Within HISS+SOC, pyrochlore Ca2Ta2O7 is found to have a computed energy gap of 4.5 eV.
ThCdNAs in R-3m (-1.5% uniaxial strain along [11-20]) was studied in hybrid DFT (HSE06), where its mean atomic volume equals 21 Å³/atom.
Ti8CuRuRh2 in I4/mmm, No. 139 was studied in DFT (PBEsol), where its mean atomic volume equals 15 Å³/atom.
Within DFT (PBEsol), InGa3Al2Sb6 in Pmm2, No. 25 (remark: without LO-TO splitting) is found to have a highest optical phonon frequency at Γ of 321 cm⁻¹.
Within DFT (PBEsol), LiNbRhTl in F-43m (remark: without LO-TO splitting) is found to have a highest optical phonon frequency at Γ of 396 cm⁻¹.
Within RPA@r²SCAN, SbSeCl in R3m, No. 160 (remark: doubtful: it includes the strain energy of another functional's geometry) is found to have a ΔH_f of -0.5 eV/atom.
When ZnO (P63mc) is measured, the highest zone-centre phonon is 552 cm⁻¹ (the silent B1 mode, at 10 K, by inelastic neutron scattering, on a single crystal). wurtzite ZnO in P6_3mc, No. 186 ((10-10) biaxial strain, ε = -1.2%) was studied in MACE-MPA-0 (machine-learned potential) (remark: without LO-TO splitting), where its highest optical phonon frequency at Γ equals 510 cm⁻¹.
ordered Mg0.8Zn0.2O in R3m, No. 160 was studied in hybrid DFT (HSE06) (remark: without LO-TO splitting), where its highest optical phonon frequency at Γ equals 685 cm⁻¹.
Rb2TeBr4I2 in C2/m was studied in DFT (PBEsol) (remark: without LO-TO splitting), where its highest optical phonon frequency at Γ equals 189 cm⁻¹.
Ti3InN in Pm-3m, No. 221 ((001) biaxial strain, ε = -2%) was studied in DFT (r2SCAN), where its average in-plane normal stress (+ tensile, − compressive) equals -1.347 GPa.
Sc3N2 in P-3m1, No. 164 was studied in PET-OMat-S (machine-learned potential), where its bulk modulus B equals 119 GPa.
Within PET-OMat-S (machine-learned potential), epsilon-TiO ((0001) biaxial strain, ε = +4.5%) (remark: without LO-TO splitting) is found to have a highest optical phonon frequency at Γ of 511 cm⁻¹.
Within TASK, Ga2CO in P-4m2, No. 115 is found to have an effective mass of electrons of 0.22 m0.
CuGaSnTe4 in I-4 (on the lattice of CuAlSnTe4) was studied in DFT (LDA), where its near-Fermi-level density of states (DOS, window half-width ≈ 0.2 eV) equals 0.069 states/eV per atom.
Within PET-MAD-S 1.6 (machine-learned potential), InGaB2N4 in Amm2 is found to have a ΔH_f of -0.3 eV/atom.
B3Sb2P in Cmc2_1, No. 36 was studied in r²SCAN-L, where its ΔH_f equals 0.1 eV/atom.